Simulation summary

Q: What does HSEsol give for Bi2AlFeO6 in R3 (+1.5% uniaxial strain along [0001]) (remark: not the ground state)?
A: The net magnetic moment μ is 0.50 μB per atom.

Q: What does HSEsol give for Bi2O2Se (bismuth oxyselenide) in I4/mmm (uniaxially strained by +1.5% along [001])?
A: The calculated bandgap is 1.03 eV.

Q: What does WC give for NaSn2 in I4/mmm (remark: doubtful)?
A: The average v_F is 8.476 10⁵ m/s.

Task: estimate the DFT (r2SCAN) result for HfZrSn2S8 in C2/m (uniaxially strained by +0.5% along [010]).
Answer: lattice parameter a 12.78 Å, cell parameter along the b axis 7.380 Å, unit cell dimension c 7.340 Å, density 4.449 g/cc, mean nearest-neighbor separation 2.554 Å and shortest Zr nearest-neighbour distance 2.569 Å

Q: What does PET-OMat-S (machine-learned potential) give for K2NiO2 in I4/mmm (remark: without LO-TO splitting)?
A: The top zone-centre optical mode is 768 cm-1.

Task: estimate the rVV10 result for WMoTe4 in P-6m2.
Answer: lattice parameter a 3.597 Å, unit cell dimension c 14.24 Å, density 8.220 g/cc and mean nearest-neighbor separation 2.767 Å

Q: What does DFT (r2SCAN) give for AcCl3 (actinium chloride) in P63/m?
A: The low-frequency dielectric constant is 7.9.

Q: What does PBE+D3(BJ) give for W4S3Se5 in Cm (uniaxially strained by +1.5% along [010])?
A: The calculated min. direct gap is 1.287 eV.

Q: What does vdW-DF-C09 give for Pb2SnSe3 in P-3m1?
A: The calculated bandgap is 0.18 eV.
When Pb2SnSe3 (alloy, Fm-3m) is measured, the band gap is 0.1 eV (film, doped, 2 K, infrared Landau-level magneto-spectroscopy).

Q: What does PET-OMat-S (machine-learned potential) give for LaPd2As2 in I4/mmm?
A: The average volume per atom is 19.9 Å³/atom.

Task: estimate the PET-OMAD-S+D3(BJ) (machine-learned potential) result for Zn6SeTe5 in P3m1 (uniaxially strained by -1% along [1-100]).
Answer: average volume per atom 26.0 Å³/atom

Task: estimate the SevenNet-l3i5 (machine-learned potential) result for Zr2CoCu in Pm (uniaxially strained by +1.5% along [001]).
Answer: average volume per atom 17.1 Å³/atom

Task: estimate the SevenNet-l3i5 (machine-learned potential) result for TiV3O8 in C2/m (+1.5% shear, axes [100] and [010]).
Answer: strain energy E_s 0.575 meV atom⁻¹ and shear stress τ 1.177 GPa

Q: What does DFT (PBEsol) give for Bi2Sb2S3Te3 in Cm?
A: The lattice parameter a is 19.74 Å, the cell parameter along the b axis is 4.128 Å, the unit cell dimension c is 7.124 Å, the density is 6.576 g/cc, the mean nearest-neighbor separation is 2.814 Å and the lattice angle β of the conventional cell is 97.18 degrees.

Task: estimate the DFT (PBE) result for In2GaAlS6 in R3.
Answer: directionally averaged hole effective mass (harmonic mean) 0.695 m_e

Task: estimate the DFT (PBEsol) result for InLiMn2O4 in Pmm2.
Answer: net magnetic moment μ 1.24 μB per atom